Calculated properties

Q: What does HSE06 give for triclinic C14H14Br2O2Se (P-1)?
A: The calculated least direct gap is 2.96 eV and the calculated band gap with spin-orbit coupling is 2.94 eV.

Task: estimate the HSE06 result for tetragonal Na5NiO2S (P4/mmm).
Answer: calculated least direct gap 2.80 eV

Task: estimate the HSE06 result for cubic Ca3Ge3Mo2O12 (Ia-3d).
Answer: calculated least direct gap 2.73 eV

Q: What does HSE06 give for monoclinic Bi3ZrNbO9 (bismuth zirconium niobium oxide) (P21)?
A: The calculated least direct gap is 4.26 eV, the calculated band gap with spin-orbit coupling is 3.64 eV and the calculated least direct gap with spin-orbit coupling is 3.80 eV.

Q: What does HSE06 give for tetragonal Pr2NiO4 (I4/mmm) (remark: 4f levels left out)?
A: The calculated least direct gap is 3.05 eV.

Task: estimate the HSE06 result for CdI2-type GeI2 (P-3m1).
Answer: calculated least direct gap 2.62 eV, calculated band gap with spin-orbit coupling 2.43 eV and calculated least direct gap with spin-orbit coupling 2.43 eV
Experimentally, it has a band gap of 2.59 eV (optical measurement).

Task: estimate the HSE06 result for cubic Bi2Pd2O7 (bismuth palladium oxide) (Fd-3m).
Answer: calculated least direct gap 1.63 eV, calculated band gap with spin-orbit coupling 1.52 eV and calculated least direct gap with spin-orbit coupling 1.52 eV

Task: estimate the HSE06 result for triclinic C18H14OS2 (P-1).
Answer: calculated least direct gap 3.27 eV and calculated band gap with spin-orbit coupling 3.22 eV

Task: estimate the HSE06 result for monoclinic LiPbNpO5 (lithium lead neptunium oxide) (C2/c).
Answer: calculated least direct gap 2.95 eV, calculated band gap with spin-orbit coupling 2.58 eV and calculated least direct gap with spin-orbit coupling 2.58 eV

Task: estimate the HSE06 result for monoclinic Bi4V2O11 (bismuth vanadium oxide) (Cm).
Answer: calculated least direct gap 3.75 eV, calculated band gap with spin-orbit coupling 3.35 eV and calculated least direct gap with spin-orbit coupling 3.43 eV

Q: What does r2SCAN give for monoclinic K3Sr2IrO6 (potassium strontium iridium oxide) (C2/m)?
A: The calculated least direct gap is 0.44 eV and the calculated band gap with spin-orbit coupling is 0.28 eV.

Q: What does HSE06 give for monoclinic Na3NpTi2S6 (sodium neptunium titanium sulfide) (C2/m)?
A: The calculated least direct gap is 0.92 eV.

Task: estimate the HSE06 result for monoclinic K2UMoO6(IO3)2 (P21/c).
Answer: calculated least direct gap 3.88 eV and calculated band gap with spin-orbit coupling 3.66 eV

Q: What does HSE06 give for monoclinic K2YPuTe4 (potassium yttrium plutonium telluride) (P2/m)?
A: The calculated least direct gap is 1.94 eV.

Q: What does r2SCAN+U give for rhombohedral CeY3(BO3)4 (R32)?
A: The calculated least direct gap is 2.02 eV.

Q: What does HSE06 give for Ba2Bi2CuZnF14 (C2/c)?
A: The calculated least direct gap is 4.87 eV and the calculated band gap with spin-orbit coupling is 4.81 eV.

Task: estimate the r2SCAN+rVV10 result for orthorhombic GeAs2Te4 (Pnma).
Answer: calculated least direct gap 0.79 eV and calculated band gap with spin-orbit coupling 0.59 eV

Task: estimate the HSE06 result for rhombohedral K2GeTe3O12 (R-3m).
Answer: calculated least direct gap 2.94 eV, calculated band gap with spin-orbit coupling 2.70 eV and calculated least direct gap with spin-orbit coupling 2.95 eV

Task: estimate the r2SCAN+rVV10 result for monoclinic Fr2Au2S3 (francium gold sulfide) (C2/c).
Answer: calculated least direct gap 2.25 eV, calculated band gap with spin-orbit coupling 2.19 eV and calculated least direct gap with spin-orbit coupling 2.21 eV

Q: What does HSE06 give for monoclinic SrCuInTe3 (strontium copper indium telluride) (P21/m)?
A: The calculated least direct gap is 0.70 eV, the calculated band gap with spin-orbit coupling is 0.59 eV and the calculated least direct gap with spin-orbit coupling is 0.69 eV.

Task: estimate the HSE06 result for AgSbCl6 (C2/m).
Answer: calculated least direct gap 2.18 eV, calculated band gap with spin-orbit coupling 2.01 eV and calculated least direct gap with spin-orbit coupling 2.18 eV

Task: estimate the HSE06 result for C5H13KN2O9P2 (P-1).
Answer: calculated least direct gap 5.47 eV and calculated band gap with spin-orbit coupling 5.47 eV

Task: estimate the HSE06 result for monoclinic YbBeH4 (ytterbium beryllium hydride) (C2/c).
Answer: calculated least direct gap 1.29 eV, calculated band gap with spin-orbit coupling 0.77 eV and calculated least direct gap with spin-orbit coupling 0.89 eV

Task: estimate the HSE06 result for orthorhombic AgTe3I (Pmna).
Answer: calculated least direct gap 1.55 eV, calculated band gap with spin-orbit coupling 1.49 eV and calculated least direct gap with spin-orbit coupling 1.49 eV

Task: estimate the GW (G₀W₀@r2SCAN) result for rhombohedral Zn2FeAl3O8 (zinc iron aluminum oxide) (R-3m).
Answer: calculated least direct gap 3.97 eV, calculated band gap with spin-orbit coupling 3.95 eV, quasiparticle weight at valence top 0.72 and quasiparticle weight at conduction bottom 0.68

Q: What does r2SCAN give for ZnTiSiO5 (Cc)?
A: The calculated least direct gap is 3.50 eV.

Task: estimate the HSE06 result for rhombohedral Cu3TaSe3S (R3m).
Answer: calculated least direct gap 3.10 eV, calculated band gap with spin-orbit coupling 2.47 eV and calculated least direct gap with spin-orbit coupling 3.08 eV

Q: What does HSE06 give for monoclinic KRe2O4F7 (P2/c)?
A: The calculated least direct gap is 4.80 eV, the calculated band gap with spin-orbit coupling is 4.73 eV and the calculated least direct gap with spin-orbit coupling is 4.73 eV.

Task: estimate the HSE06 result for triclinic C9H10NO12Tb (P-1) (remark: 4f levels left out).
Answer: calculated least direct gap 4.74 eV

Task: estimate the HSE06 result for FeN (Pmmn).
Answer: calculated least direct gap 2.04 eV

Q: What does HSE06 give for hexagonal perovskite Ba3MgIr2O9?
A: The calculated least direct gap is 1.09 eV.

Task: estimate the r2SCAN result for PbYIO6 (P-31c).
Answer: calculated least direct gap 2.40 eV and calculated band gap with spin-orbit coupling 2.31 eV